Computed values

Ta₂V₃ (Fmmm, no. 69); r2SCAN-L; ΔE_f: 0.1 eV/atom
Ba2GaAl7 (P-4m2); revTPSS; ΔE_f: -0.3 eV/atom
Ni₂Pt₇ (P-31m, no. 162), at 2.5 GPa; r2SCAN; calculated band gap: 0.0 eV
rutile germanium dioxide, -1% uniaxial strain parallel to [110]; r2SCAN; static dielectric constant ε_0: 13 [lab value: unstrained GeO2 (P42/mnm): static permittivity = 14.5 (single crystal, in the basal plane, infrared reflectance)]
FeTaO4 (I-4m2), -1.2% biaxial strain in the (001) plane; r2SCAN+rVV10 (remark: doubtful: the result may have an error that comes from the set-up or the analysis); largest on-site spin moment: 3.929 Bohr magnetons [lab value: unstrained FeTaO4 (P42/mnm): ordered moment = 2.96 μB (for Fe, 77 K)]
ordered Mg₀.₅Hg₀.₅S (R-3m, no. 166), (0001)-plane biaxial strain: +1%; PBEsol; atomic volume: 24 Å³ per atom
FrAgS (Cmcm); r2SCAN (remark: without LO-TO splitting); ω_max(Γ): 346 1/cm
MgAlGaSnAs4 (I-4); PET-MAD-S 1.6 (machine-learned potential); polycrystalline transverse sound velocity: 2.588 km s⁻¹; θ_D^el: 292.9 K